## Bi₂MgNiO₆ in P2₁/c, no. 14
r2SCAN+U results
Mg NQCC (absolute value): 3.75 MHz
max. NQR freq. (Mg): 1.06 MHz
main component V_zz of the EFG tensor at Ni: 1.63 ×10²¹ V/m²
Ni-site field-gradient asymmetry parameter: 0.31
Ni NQCC (absolute value): 6.40 MHz
max. NQR freq. (Ni): 3.25 MHz

## Sc₃Ir₂PdAl₃ in P6̄2m, no. 189
DFT-r2SCAN results
Al NQCC (absolute value): 2.24 MHz
max. NQR freq. (Al): 0.605 MHz

## Rb₂CuAuH₆ in I4/mmm, no. 139
DFT-r2SCAN results
Cu NQCC (absolute value): 82.0 MHz
max. NQR freq. (Cu): 41.0 MHz

## TiV₂Se₄ in Fdd2, no. 43
DFT-r2SCAN results
V NQCC (absolute value): 2.01 MHz
max. NQR freq. (V): 0.405 MHz

## Ti₅VGa₂ in P4̄m2, no. 115
DFT-r2SCAN results
Ga NQCC (absolute value): 3.25 MHz
max. NQR freq. (Ga): 1.62 MHz

## NbMoS4 in Pm
r2SCAN+rVV10 results
Mo NQCC (absolute value): 3.62 MHz
max. NQR freq. (Mo): 1.08 MHz

## AgRh(SO₄)₂ in C2/m, no. 12
DFT-r2SCAN results
S NQCC (absolute value): 4.69 MHz
max. NQR freq. (S): 2.35 MHz

## K₂PuI₄Br₂ in C2/m, no. 12
r2SCAN+U results
I NQCC (absolute value): 287 MHz
max. NQR freq. (I): 83.1 MHz
main component V_zz of the EFG tensor at Br: 8.90 ×10²¹ V/m²
Br-site field-gradient asymmetry parameter: 0.09
Br NQCC (absolute value): 66.4 MHz
max. NQR freq. (Br): 33.2 MHz

## Y₆CoPd₂ in P2₁/c, no. 14
DFT-r2SCAN results
Pd NQCC (absolute value): 129 MHz
max. NQR freq. (Pd): 34.3 MHz

## KNa₂InF₆ in R3, no. 146
DFT-r2SCAN results
In NQCC (absolute value): 9.11 MHz
max. NQR freq. (In): 1.52 MHz

## BaRh₅As₂ in Immm, no. 71
DFT-r2SCAN results
As NQCC (absolute value): 73.0 MHz
max. NQR freq. (As): 36.8 MHz

## Ca₂LaIrO₆ in P2₁/c, no. 14
DFT-r2SCAN results
La NQCC (absolute value): 79.5 MHz
max. NQR freq. (La): 16.5 MHz

## Ba₂OF₂ in Ibam, no. 72
DFT-r2SCAN results
O NQCC (absolute value): 1.10 MHz
max. NQR freq. (O): 0.324 MHz
main component V_zz of the EFG tensor at F: -0.31 ×10²¹ V/m²
F-site field-gradient asymmetry parameter: 0.52

## V2RuRh3 in P2/m
DFT-r2SCAN results
Ru NQCC (absolute value): 35.1 MHz
max. NQR freq. (Ru): 10.0 MHz

## orthorhombic CrVO₄
r2SCAN+U results
V NQCC (absolute value): 2.46 MHz
max. NQR freq. (V): 0.526 MHz

## ordered Hf₀.₅Zr₀.₅Cu₃ in Pmm2, no. 25
DFT-r2SCAN results
Zr NQCC (absolute value): 22.2 MHz
max. NQR freq. (Zr): 6.24 MHz

## KGeAsTe₃ in P2₁/m, no. 11
r2SCAN+rVV10 results
Ge NQCC (absolute value): 28.6 MHz
max. NQR freq. (Ge): 4.76 MHz
main component V_zz of the EFG tensor at As: -2.48 ×10²¹ V/m²
As-site field-gradient asymmetry parameter: 0.81
As NQCC (absolute value): 18.7 MHz
max. NQR freq. (As): 10.3 MHz

## ScMgSn in Pnma, no. 62
DFT-r2SCAN results
Mg NQCC (absolute value): 1.15 MHz
max. NQR freq. (Mg): 0.306 MHz
main component V_zz of the EFG tensor at Sn: 9.22 ×10²¹ V/m²
Sn-site field-gradient asymmetry parameter: 0.13

## CaMgRhIn₃ in Pmma, no. 51
DFT-r2SCAN results
Mg NQCC (absolute value): 16.5 MHz
max. NQR freq. (Mg): 4.94 MHz
main component V_zz of the EFG tensor at Rh: 6.35 ×10²¹ V/m²
Rh-site field-gradient asymmetry parameter: 0.23

## Cs₂VBr₄F₂ in C2/m, no. 12
r2SCAN+U+rVV10 results
V NQCC (absolute value): 1.90 MHz
max. NQR freq. (V): 0.407 MHz
main component V_zz of the EFG tensor at Br: 26.7 ×10²¹ V/m²
Br-site field-gradient asymmetry parameter: 0.08
Br NQCC (absolute value): 200 MHz
max. NQR freq. (Br): 99.9 MHz

## CsBaAcCl₆ in P3̄1c, no. 163
r2SCAN+rVV10 results
Cl NQCC (absolute value): 3.49 MHz
max. NQR freq. (Cl): 1.99 MHz

## nitratine (NaNO₃) in R3̄c, no. 167
DFT-r2SCAN results
N NQCC (absolute value): 0.099 MHz
max. NQR freq. (N): 0.074 MHz
main component V_zz of the EFG tensor at O: 21.8 ×10²¹ V/m²
O-site field-gradient asymmetry parameter: 0.85
O NQCC (absolute value): 13.5 MHz
max. NQR freq. (O): 3.66 MHz
expt.: field gradient asymmetry = 0.8 (for O, by NMR), quadrupole coupling = 12.5 MHz (for O, for ¹⁷O, by NMR)

## MgRuO₄ in Pnc2, no. 30
DFT-r2SCAN results
Ru NQCC (absolute value): 140 MHz
max. NQR freq. (Ru): 39.4 MHz

## InCrTeO₆ in P3̄1c, no. 163
r2SCAN+U results
Cr NQCC (absolute value): 2.81 MHz
max. NQR freq. (Cr): 1.41 MHz
main component V_zz of the EFG tensor at Te: 3.48 ×10²¹ V/m²
Te-site field-gradient asymmetry parameter: 0.03
main component V_zz of the EFG tensor at O: -10.7 ×10²¹ V/m²
O-site field-gradient asymmetry parameter: 0.94